As measured, TaAs2 (C2/m) has a highest zone-centre phonon of 286 cm⁻¹ (by Raman scattering, on a single crystal). Within PET-OMat-S (machine-learned potential), tantalum diarsenide [P6422, hexagonal] (remark: without LO-TO splitting) is found to have a highest optical phonon frequency at Γ of 207 1/cm. Within M08-SO, Zn3Ga3SbAs2S3 [Cm, monoclinic] is found to have a calculated band-gap energy of 3.0 eV. Within HSE06, Ga4AlP3Sb2 [R3m, rhombohedral] is found to have a calculated band-gap energy of 0.4 eV. Ni5SnSb [P4/mmm, tetragonal] was studied in PBEsol, where its electrical resistivity at 300 K equals 15 μΩ cm. Within SOGGA, BeHg3Te3S [R3m] is found to have an E_form of -0.2 eV/atom. Within PET-OMat-S (machine-learned potential), Ta2V3N5 [P-6m2, hexagonal] is found to have an atomic volume of 10 Å^3/atom. Within PBEsol, TlIO3 [R3m] (remark: without LO-TO splitting) is found to have a highest optical phonon frequency at Γ of 695 1/cm. BaLaNi2P2 [P-3m1, trigonal] was studied in PBEsol (remark: without LO-TO splitting), where its highest optical phonon frequency at Γ equals 318 1/cm. Mg2HgSn [Fm-3m, cubic] was studied in PET-MAD-S 1.6 (machine-learned potential), where its lowest zone-center optical phonon frequency (negative if imaginary) equals 66.20 1/cm. GeTiO4 [Cc, monoclinic] was studied in GW (G0W0@r2SCAN) (remark: doubtful: the step to a band edge, which was taken from another method's bands, may not hold here), where its calculated band-gap energy equals 7.0 eV. K4ZnSb2 [R-3m, rhombohedral] (+1% (10-10) biaxial strain) was studied in vdW-DF-cx, where its atomic volume equals 43 Å^3/atom. Within PET-OMat-S (machine-learned potential), Si2GeC [P-4m2, tetragonal] (remark: doubtful: the cell and its end members may not have kept one structure) is found to have an enthalpy of mixing ΔH_mix from the F-43m end members SiC and SiGe of 407.1 meV per atom. Within PBEsol, Sc2Ni2Te [P-6m2] (on the lattice of Y2Ni2Te) is found to have a calculated band-gap energy of 0.0 eV. Na3MnH6 [R-3, rhombohedral] (-1.2% (11-20) biaxial strain) was studied in HSE06, where its atomic volume equals 11 Å^3/atom. Ge5SSe2Te2 [I4mm, tetragonal] was studied in PBEsol, where its E_form equals -0.2 eV/atom. Within MACE-MPA-0 (machine-learned potential), Ir3Ni3Ge2Si [P-62m] is found to have an isotropic shear modulus μ (Hill approximation) of 58.50 GPa, a modulus of elasticity (Hill average) of 161.7 GPa, a stiffness matrix element C11 of 291.0 GPa, a stiffness matrix element C12 of 167.0 GPa, a stiffness matrix element C13 of 213.2 GPa and a stiffness matrix element C33 of 291.2 GPa. AuCuSc2Te4 [I-42m, tetragonal] was studied in HSE06, where its E_form equals -0.8 eV/atom. InB4N5 [I-4m2, tetragonal] was studied in LDA, where its atomic volume equals 7 Å^3/atom. InAlSe3 [Cc] was studied in DD-r2SCANH, where its calculated band-gap energy equals 2.6 eV. Within HSE06, RhSb [P63/mmc] is found to have a N(E) within ~0.2 eV of E_F of 0.349 states/eV per atom and a mean carrier speed at the Fermi energy of 9.755 10⁵ m/s. Ni4Cu3 [R3, rhombohedral] was studied in PBEsol, where its lowest zone-center optical phonon frequency (negative if imaginary) equals 168.6 1/cm. K2NiF4-type Rb2ZnF4 [I4/mmm] was studied in PBEsol (remark: without LO-TO splitting), where its highest optical phonon frequency at Γ equals 370 1/cm. Within HSE06+D3(BJ), SrCdAsI [R-3m] is found to have a calculated direct band gap of 1.588 eV, an orientationally averaged effective hole mass (harmonic average) of 0.330 m_e, an isotropic shear modulus μ (Hill approximation) of 17.23 GPa, a modulus of elasticity (Hill average) of 43.53 GPa, a stiffness matrix element C11 of 69.18 GPa and a stiffness matrix element C12 of 22.59 GPa. Within HSE06, HgGa2PbBr4 [C2/m, monoclinic] is found to have an electron effective mass of 0.36 m_e.